DFT results

HSE06@PBE predicts that Mg₂LaTaO₆ in R-3, rhombohedral (biaxially strained by +2% in the (0001) plane) has a computed band gap of 5.8 eV. DFT (PBE) gives ordered In₀.₅Al₁.₅O₃ in Cm, monoclinic a computed band gap of 3.1 eV. DFT (PBE) predicts that HfNb2Mo3N6 in P-6m2 (P-6m2 order with 33% unlike pairs) has a computed band gap of 0.0 eV. HSE06+SOC predicts that LiInCl₂ in R-3m, rhombohedral (pressurized to 9 GPa) has a computed band gap of 1.0 eV. HSE06@PBE predicts that CdZn₅S₄Se₂ in P3m1, trigonal (uniaxial [1-100] strain of -0.8%) has a computed band gap of 2.2 eV. r2SCAN meta-GGA predicts that ordered In₀.₂₅Ga₀.₇₅S in P3m1, trigonal has a computed band gap of 1.7 eV. HSE06 hybrid DFT predicts that an ultrathin sheet of indium monosulfide (cell parameters taken from InSe) has a computed band gap of 1.8 eV. DFT (PBE) gives RuPtNi₂Si₄ in Pm, monoclinic a computed band gap of 0.0 eV. DFT (PBE) gives Pb₃Nb₂O₈ in C2, monoclinic (cell parameters taken from Pb₃V₂O₈) a computed band gap of 3.1 eV. Experiment gives unstrained Pb3Nb2O8 (phase not stated) a band gap of 2.72 eV. DFT-LDA gives CuGaSeTe in I2₁2₁2₁, orthorhombic (biaxially strained by +1% in the (001) plane) (remark: doubtful: the gap is so narrow that the bands may be crossed or inverted) a computed band gap of 0.1 eV. When CuGaSeTe (I-42d) is measured, the band gap is 1.5 eV (film, optical transmittance and reflectance). HSE06 hybrid DFT predicts that PbHgS₂ in I4/mcm, tetragonal has a computed band gap of 0.6 eV. B3PW91 predicts that wurtzite aluminum nitride in P6₃mc, hexagonal has a computed band gap of 5.9 eV. Experiment gives it a band gap of 6.2 eV (adamantine, 300 K). SCAN predicts that PbZnSTe in P4/mmm, tetragonal (pressurized to 0.5 GPa) has a computed band gap of 0.0 eV. DFT (PBE) predicts that ordered Ta₀.₅Nb₀.₅As₀.₅P₀.₅ in Cm, monoclinic (uniaxial [010] strain of -1.5%) has a computed band gap of 0.0 eV. DFT (PBE) gives CaMgGe in F-43m, cubic (biaxially strained by -3% in the (111) plane) a computed band gap of 0.6 eV. GFN1-xTB (tight binding) gives PbGe7 in Amm2 a computed band gap of 0.0 eV. HSE06@PBE predicts that MgTaNbO₆ in P-42₁m, tetragonal (uniaxial [001] strain of -2.4%) has a computed band gap of 4.4 eV. r2SCAN meta-GGA gives AlBNAs in R3m, rhombohedral (biaxially strained by -2.25% in the (0001) plane) a computed band gap of 0.2 eV. r2SCAN0 gives CaMgNH in I41md (+1.5% biaxial strain in the (100) plane, other dimensions held) a computed band gap of 3.6 eV. DFT (PBEsol) predicts that Ga₇P₄As₃ in R3, rhombohedral (biaxially strained by +0.5% in the (0001) plane) has a computed band gap of 1.1 eV. HSE06@PBE gives an ultrathin sheet of molybdenum diselenide (remark: doubtful: the step to a band edge, which was taken from another method's bands, may not hold here) a computed band gap of 2.1 eV. DFT (PBEsol) gives HfZrMoN₃ in Imm2, orthorhombic a computed band gap of 0.0 eV. MS2 predicts that beta-tin nitride in P6₃/m, hexagonal (remark: doubtful: so small a gap may close between the k-points) has a computed band gap of 0.0 eV. When Sn3N4 (γ, spinel, Fd-3m) is measured, the band gap is 1.55 eV. DFT (PBEsol) gives Mn2IrCoGe2 in P-6m2 (+2% biaxial strain in the (0001) plane) a computed band gap of 0.0 eV.